* Zn₂SiO₄-II, under 9 GPa pressure: r2SCAN cell length a 6.861 Å, length of lattice vector c 6.357 Å, density 4.946 g/cm³, mean distance to the closest neighbouring atom 1.710 Å [experiment: Zn2SiO4 (I-42d) at ambient pressure: a = 7.007, c = 6.464 Å (diffraction structure refinement); Zn2SiO4 (willemite, R-3) at ambient pressure: density 4 g/cm³ (specific gravity of mineral)]
* trigonal Hf₂TiTe₆ [P3̄m1, no. 164], (0001) biaxial strain, ε = +1%: r2SCAN+D3(BJ) cell length a 3.948 Å, length of lattice vector c 19.91 Å, density 7.234 g/cm³, mean distance to the closest neighbouring atom 2.850 Å, d_min(Te–first shell) 2.798 Å, distance from Te to its farthest first-shell neighbor 2.877 Å
* Sn4Se3Te [R-3m], -0.75% biaxial strain in the (0001) plane: PBEsol cell length a 4.237 Å, length of lattice vector c 41.96 Å, density 6.410 g/cm³, mean distance to the closest neighbouring atom 2.990 Å, d_min(Se–first shell) 2.972 Å, distance from Se to its farthest first-shell neighbor 2.976 Å
* tetragonal AgAuGa₂Se₄ [I4̄, no. 82]: r2SCAN cell length a 5.961 Å, length of lattice vector c 11.12 Å, density 6.393 g/cm³, mean distance to the closest neighbouring atom 2.477 Å, mean bond length at the Ga site for 4-fold coordination 2.428 Å
* orthorhombic ordered Mg₀.₅Cd₀.₂₅Zn₀.₂₅Te [Pmm2, no. 25]: r2SCAN cell length a 4.515 Å, unit cell dimension b 9.067 Å, length of lattice vector c 6.404 Å, density 4.667 g/cm³, mean distance to the closest neighbouring atom 2.732 Å, d_min(Te–first shell) 2.662 Å
* orthorhombic Be₂Cd₃STe₄ [Imm2, no. 44]: r2SCAN cell length a 4.245 Å, unit cell dimension b 21.19 Å, length of lattice vector c 6.112 Å, density 5.425 g/cm³, mean distance to the closest neighbouring atom 2.456 Å, d_min(Cd–first shell) 2.627 Å
* monoclinic Ca₃NF₃ [P2₁/m, no. 11]: r2SCAN cell length a 6.593 Å, unit cell dimension b 3.539 Å, length of lattice vector c 9.261 Å, density 2.998 g/cm³, mean distance to the closest neighbouring atom 2.330 Å, angle between the a and c axes of the conventional cell 101.3 degrees
* CdSiP2 [I-42d]: HSE06 cell length a 5.694 Å, length of lattice vector c 10.49 Å, density 3.956 g/cm³, mean distance to the closest neighbouring atom 2.333 Å, d_min(Si–first shell) 2.255 Å, distance from Si to its farthest first-shell neighbor 2.255 Å [experiment: a = 5.678 Å, density 4 g/cm³ (chalcopyrite)]
* hexagonal TiPdAl [P6₃/mmc, no. 194]: r2SCAN cell length a 4.453 Å, length of lattice vector c 5.313 Å, density 6.596 g/cm³, mean distance to the closest neighbouring atom 2.600 Å, d_min(Pd–first shell) 2.571 Å, distance from Pd to its farthest first-shell neighbor 2.894 Å
* tetragonal Rb₂TeCl₄I₂ [I4/mmm, no. 139], under 4.5 GPa pressure: r2SCAN cell length a 7.161 Å, length of lattice vector c 10.38 Å, density 4.331 g/cm³, mean distance to the closest neighbouring atom 2.832 Å, mean distance between the rubidium site and the 12 closest atoms 3.614 Å
* orthorhombic CuSiO₃ [Pmma, no. 51]: r2SCAN+D3(BJ) (remark: not the ground state) cell length a 8.599 Å, unit cell dimension b 2.829 Å, length of lattice vector c 4.622 Å, density 4.124 g/cm³, mean distance to the closest neighbouring atom 1.683 Å, d_min(O–first shell) 1.615 Å [experiment: a = 8.774, b = 2.833, c = 4.636 Å (orthorhombic, CuGeO3 type, powder, standard setting, X-ray diffraction, on the paper's own axes)]
* tetragonal RbK₂TeF [P4/mmm, no. 123]: HSE06 cell length a 5.353 Å, length of lattice vector c 5.458 Å, density 3.295 g/cm³, mean distance to the closest neighbouring atom 2.909 Å
* rhombohedral CdTl₄P₄S [R3m, no. 160], under 1 GPa pressure: r2SCAN cell length a 4.234 Å, length of lattice vector c 51.80 Å, density 6.729 g/cm³, mean distance to the closest neighbouring atom 2.574 Å, d_min(S–first shell) 2.600 Å, distance from S to its farthest first-shell neighbor 2.600 Å
* monoclinic Ca₃V₂O₈ [C2/m, no. 12]: r2SCAN cell length a 9.822 Å, unit cell dimension b 5.497 Å, length of lattice vector c 6.837 Å, density 3.457 g/cm³, mean distance to the closest neighbouring atom 1.839 Å, angle between the a and c axes of the conventional cell 114.4 degrees [experiment: Ca3V2O8 (II, trigonal, R3c): density 3.172 g/cm³]
* cubic Ba₂AlNbO₆ [Fm3̄m, no. 225]: r2SCAN cell length a 7.976 Å, density 6.422 g/cm³, mean distance to the closest neighbouring atom 2.148 Å, d_min(Al–first shell) 1.975 Å, distance from Al to its farthest first-shell neighbor 1.975 Å
* orthorhombic ordered Hf₀.₅Ti₀.₅S₂ [Pmn2₁, no. 31]: r2SCAN cell length a 4.935 Å, unit cell dimension b 5.021 Å, length of lattice vector c 10.80 Å, density 4.400 g/cm³, mean distance to the closest neighbouring atom 2.359 Å
* monoclinic ZrTa₂C [C2/m, no. 12]: PBEsol cell length a 4.780 Å, unit cell dimension b 8.698 Å, length of lattice vector c 3.059 Å, density 12.15 g/cm³, mean distance to the closest neighbouring atom 2.197 Å, mean bond length at the C site for 6-fold coordination 2.218 Å
* orthorhombic Ba₂ScO₃ [Immm, no. 71], uniaxial [001] strain of +1.5%: r2SCAN cell length a 3.829 Å, unit cell dimension b 4.169 Å, length of lattice vector c 13.96 Å, density 5.479 g/cm³, mean distance to the closest neighbouring atom 2.322 Å, d_min(Ba–first shell) 2.772 Å
* orthorhombic ordered In₀.₈Al₀.₂P₀.₆Sb₀.₄ [Imm2, no. 44], under 4 GPa pressure: HSE06 cell length a 4.200 Å, unit cell dimension b 4.228 Å, length of lattice vector c 29.76 Å, density 5.170 g/cm³, mean distance to the closest neighbouring atom 2.550 Å, d_min(Sb–first shell) 2.594 Å
* orthorhombic CrReFeAl [Pmmm, no. 47]: PBEsol cell length a 2.945 Å, unit cell dimension b 3.990 Å, length of lattice vector c 4.191 Å, density 10.82 g/cm³, mean distance to the closest neighbouring atom 2.479 Å, mean bond length at the Cr site for 14-fold coordination 2.688 Å
* orthorhombic Ca₂Y₂AgAuTe₆ [Amm2, no. 38]: r2SCAN cell length a 11.43 Å, unit cell dimension b 4.303 Å, length of lattice vector c 14.49 Å, density 6.195 g/cm³, mean distance to the closest neighbouring atom 2.905 Å, d_min(Te–first shell) 2.741 Å
* monoclinic HgPtCl₆ [C2/m, no. 12], uniaxial [001] strain of +3%: HSE06+D3 cell length a 6.370 Å, unit cell dimension b 10.62 Å, length of lattice vector c 6.548 Å, density 4.871 g/cm³, mean distance to the closest neighbouring atom 2.350 Å, d_min(Hg–first shell) 2.594 Å
* Ba3Lu4O9 [R32]: r2SCAN cell length a 5.999 Å, length of lattice vector c 24.89 Å, density 8.063 g/cm³, mean distance to the closest neighbouring atom 2.269 Å, d_min(Ba–first shell) 2.701 Å, distance from Ba to its farthest first-shell neighbor 2.803 Å
* IrGeSe4 [P-1]: r2SCAN+D3(BJ) cell length a 3.636 Å, unit cell dimension b 6.002 Å, length of lattice vector c 6.383 Å, density 7.426 g/cm³, mean distance to the closest neighbouring atom 2.478 Å, mean bond length at the Ge site for 6-fold coordination 2.565 Å
* monoclinic ordered Sc₀.₇₅Al₀.₂₅N [C2/m, no. 12]: r2SCAN cell length a 10.31 Å, unit cell dimension b 3.113 Å, length of lattice vector c 5.415 Å, density 4.223 g/cm³, mean distance to the closest neighbouring atom 2.166 Å, angle between the a and c axes of the conventional cell 99.63 degrees
* tetragonal ScAuAg [I4mm, no. 107], uniaxial [110] strain of -1%: r2SCAN cell length a 3.521 Å, length of lattice vector c 8.852 Å, density 10.59 g/cm³, mean distance to the closest neighbouring atom 2.862 Å, d_min(Au–first shell) 2.841 Å, distance from Au to its farthest first-shell neighbor 3.035 Å
* rhombohedral ordered InSe₀.₇₅S₀.₂₅ [R3m, no. 160], (0001) biaxial strain, ε = +2%: r2SCAN+D3(BJ) cell length a 4.065 Å, length of lattice vector c 49.35 Å, density 5.137 g/cm³, mean distance to the closest neighbouring atom 2.632 Å, d_min(S–first shell) 2.571 Å, distance from S to its farthest first-shell neighbor 2.571 Å
* orthorhombic ordered Al₀.₂₅Sc₀.₂₅In₀.₅N [Cmmm, no. 65]: r2SCAN cell length a 6.345 Å, unit cell dimension b 8.955 Å, length of lattice vector c 3.187 Å, density 6.558 g/cm³, mean distance to the closest neighbouring atom 2.187 Å
* rhombohedral ordered In₀.₂₅Ga₀.₅Al₀.₂₅ [R3̄m, no. 166]: r2SCAN cell length a 3.087 Å, length of lattice vector c 28.59 Å, density 5.939 g/cm³, mean distance to the closest neighbouring atom 2.858 Å
* tetragonal In₂AsBi [I4̄2d, no. 122]: r2SCAN cell length a 6.443 Å, length of lattice vector c 12.77 Å, density 6.434 g/cm³, mean distance to the closest neighbouring atom 2.728 Å
* tetragonal ordered In₀.₅Al₀.₅P [P4̄m2, no. 115], (110) biaxial strain, ε = +0.5%: r2SCAN cell length a 4.013 Å, length of lattice vector c 5.718 Å, density 3.674 g/cm³, mean distance to the closest neighbouring atom 2.429 Å, d_min(Al–first shell) 2.391 Å, distance from Al to its farthest first-shell neighbor 2.391 Å
* PtIr2Cu3 [P-6m2]: r2SCAN cell length a 2.674 Å, length of lattice vector c 12.93 Å, density 15.98 g/cm³, mean distance to the closest neighbouring atom 2.642 Å, d_min(Pt–first shell) 2.674 Å, distance from Pt to its farthest first-shell neighbor 2.676 Å